1. Bi4SnTe7 in P-3m1: hybrid DFT (HSE06) theoretical least direct gap 0.66 eV, theoretical band gap with spin-orbit coupling 0.10 eV
2. Na₂VF₅ in P2₁/c: hybrid DFT (HSE06) theoretical least direct gap 3.75 eV
3. weberite-type Na₂Te₂O₇: hybrid DFT (HSE06) theoretical least direct gap 2.71 eV
4. K₃AsS₃ in P2₁3: hybrid DFT (HSE06) theoretical least direct gap 3.59 eV, theoretical band gap with spin-orbit coupling 3.55 eV
5. scheelite CaWO₄: DFT (r2SCAN) theoretical least direct gap 4.60 eV
6. AgCuS in Cmcm: HSEsol theoretical least direct gap 1.22 eV, theoretical band gap with spin-orbit coupling 1.13 eV, density 6.22 g/cm³, energy above competing phases -13 meV/atom; vs lab value: density 6.26 g/cm³ (stromeyerite); AgCuS (room-temperature orthorhombic (beta), Cmc21): band gap 0.9 eV (optical diffuse reflectance)
7. Sb₂TeS₂ in R3m: hybrid DFT (HSE06) theoretical least direct gap 1.05 eV, theoretical band gap with spin-orbit coupling 0.72 eV
8. Cd5TeS4 in I-4m2: hybrid DFT (HSE06) theoretical least direct gap 1.43 eV, theoretical band gap with spin-orbit coupling 1.21 eV; vs lab value: CdS0.8Te0.2 (alloy): optical gap 2.0 eV (film, direct allowed transition, Tauc plot); CdS0.8Te0.2 (alloy, wurtzite, P63mc): optical gap 2.0 eV (film, direct allowed transition, optical transmission)
9. Zn2GaV3O11 in P-1: hybrid DFT (HSE06) theoretical least direct gap 4.22 eV
10. Ba2HfTiO6 in Fm-3m, no spin: r2SCANh theoretical least direct gap 3.77 eV, density 7.34 g/cm³
11. Y₂Te₄O₁₁ in C2/c: hybrid DFT (HSE06) theoretical least direct gap 4.73 eV
12. RbTb2Ag3Te5 in Cmcm: hybrid DFT (HSE06) (remark: 4f levels left out) theoretical least direct gap 1.70 eV, theoretical band gap with spin-orbit coupling 1.36 eV
13. ZnAlPSe in R3m: hybrid DFT (HSE06) theoretical least direct gap 3.12 eV, theoretical band gap with spin-orbit coupling 2.83 eV
14. Ga₄Sb₃As in I-42m: hybrid DFT (HSE06) theoretical least direct gap 0.88 eV, theoretical band gap with spin-orbit coupling 0.66 eV; vs lab value: GaAs0.25Sb0.75 (alloy, F-43m): band gap 0.68 eV (polycrystal, 300 K, optical)
15. Dy6MoO12 in R-3: hybrid DFT (HSE06) (remark: 4f levels left out) theoretical least direct gap 3.80 eV
16. ScSbTe₃ in R3m: hybrid DFT (HSE06) theoretical least direct gap 1.01 eV
17. NaC₆H₃O₅N₂·H₂O in C2: hybrid DFT (HSE06) theoretical least direct gap 2.73 eV
18. RbCaAs in P4/nmm: hybrid DFT (HSE06) theoretical least direct gap 2.32 eV
19. CuBSeS in I2₁2₁2₁: hybrid DFT (HSE06) theoretical least direct gap 2.58 eV, theoretical band gap with spin-orbit coupling 2.56 eV
20. In₂SbP in I-42d: hybrid DFT (HSE06) theoretical least direct gap 0.75 eV, theoretical band gap with spin-orbit coupling 0.63 eV
21. TlYP₂Se₆ in P2₁: DFT (r2SCAN) theoretical least direct gap 2.00 eV
22. Ti₃GeO₈ in Cmmm: hybrid DFT (HSE06) theoretical least direct gap 3.14 eV, theoretical band gap with spin-orbit coupling 3.14 eV
23. Cs₂Te₃ in Cmc2₁: hybrid DFT (HSE06) theoretical least direct gap 1.27 eV, theoretical band gap with spin-orbit coupling 1.10 eV
24. PbZnF6 in R-3: hybrid DFT (HSE06) theoretical least direct gap 4.13 eV, theoretical band gap with spin-orbit coupling 4.14 eV